[LAK] CoB (space group Pnma, No. 62): lattice constant a = 5.270 angstrom, unit-cell parameter b = 3.041 angstrom, length of lattice vector c = 3.957 angstrom [measured: a = 5.243, b = 3.037, c = 3.948 Å (diffraction, on the paper's own axes)]
[vdW-DF3-opt2] haydeeite (Cu3Mg(OH)6Cl2): longitudinal velocity of sound = 4.98 km/s, speed of sound (shear) = 2.83 km/s, θD = 420 K
[rev-vdW-DF2] α-FeP4: calculated minimum direct energy gap = 0.93 eV [measured: band gap = 0.32 eV (monoclinic, 300 K, thermal gap, twice the resistivity activation energy, resistivity vs temperature)]
[HSEsol] perovskite NaOsO3: calculated band gap = 1.63 eV [measured: band gap = 0.1 eV (extrapolated to 0 K, by optical conductivity)]
[GLLB-SC] wurtzite ZnS, on the r2SCAN structure: calculated band gap = 3.72 eV [measured: band gap = 3.91 eV (2H, 2 K, gap at Gamma)]
[r2SCAN] La5Ge3 (space group P6_3/mcm, No. 193): total magnetic moment per atom = 0.17 Bohr magnetons per atom
[PBE0] layered perovskite Sr2RuO4 (space group I4/mmm, No. 139): C33 = 259 GPa, C44 = 64.5 GPa, C66 = 58.8 GPa [measured: C33 = 257.2 GPa (tetragonal layered perovskite, single crystal, 4 K, resonant ultrasound spectroscopy), C44 = 65.7 GPa (300 K, resonant ultrasound spectroscopy), C66 = 61.2 GPa (300 K, resonant ultrasound spectroscopy)]
[RPBE] chalcopyrite CuGaSe2: V/N = 23.5 Å³/atom [measured: volume = 21.76 Å³/atom (293 K, diffraction)]
[PBE] B2 NiAl (space group Pm-3m, No. 221): V/N = 12.1 Å³/atom [measured: volume = 11.96 Å³/atom (diffraction)]
[vdW-DF3-opt2] otavite (CdCO3) (space group R-3c, No. 167): lattice constant a = 4.971 angstrom, length of lattice vector c = 16.148 angstrom [measured: a = 4.92, c = 16.298 Å (calcite type (otavite), 299 K, X-ray diffraction)]
[HSE06] wurtzite ZnO (space group P63mc): calculated minimum direct energy gap = 2.51 eV [measured: band gap = 3.3 eV (hexagonal)]
[PBEsol] orpiment (As2S3) (space group P2_1/c, No. 14): formation enthalpy = -0.14 eV atom⁻¹ [measured: formation enthalpy = -92 kJ/mol (with the value derived for the crystal, at 298 K, by fluorine combustion calorimetry)]